Calculated properties

## Sr3SnN (Pm-3m)
r²SCAN+rVV10 results
atomic volume: 28.3 Å³ per atom

## ScPd2Si2 (I4/mmm)
r²SCAN results
atomic volume: 16.0 Å³ per atom

## LiSmS2 (R-3m)
r²SCAN+rVV10 results
atomic volume: 21.2 Å³ per atom

## LaAlSn (I41md)
r²SCAN results
atomic volume: 27.0 Å³ per atom

## BaTl2H2 (P-3m1)
r²SCAN results
atomic volume: 22.6 Å³ per atom

## LiLaMgNiIn2 (Cmcm)
PBE results
atomic volume: 23.4 Å³ per atom

## K2Ag2SnSe4 (C222)
r²SCAN+rVV10 results
atomic volume: 28.9 Å³ per atom
measured: K2Ag2SnSe4 (P2/c): volume = 27.74 Å³/atom (diffraction)

## LaSbTe (P4/nmm)
r²SCAN results
atomic volume: 31.6 Å³ per atom

## Te2O3F2 (Pmn21)
r²SCAN+D4 results
atomic volume: 17.4 Å³ per atom

## YRu2Si2 (I4/mmm)
r²SCAN results
atomic volume: 16.5 Å³ per atom

## H2O (Cmc21)
r²SCAN+rVV10 results
atomic volume: 9.9 Å³ per atom
measured: volume = 10.72 Å³/atom (diffraction)

## Ba2PbBrCl5 (Cm)
r²SCAN results
atomic volume: 32.6 Å³ per atom

## CdNiBr4 (R-3m)
r²SCAN+rVV10 results
atomic volume: 25.9 Å³ per atom

## cubic sodium tungsten bronze (NaWO3)
r²SCAN results
atomic volume: 11.7 Å³ per atom
measured: volume = 11.41 Å³/atom (diffraction)

## AgI (F-43m)
LDA results
atomic volume: 32.0 Å³ per atom
measured: volume = 34.31 Å³/atom (diffraction)

## Na2BaUOS4 (Immm)
r²SCAN results
atomic volume: 23.9 Å³ per atom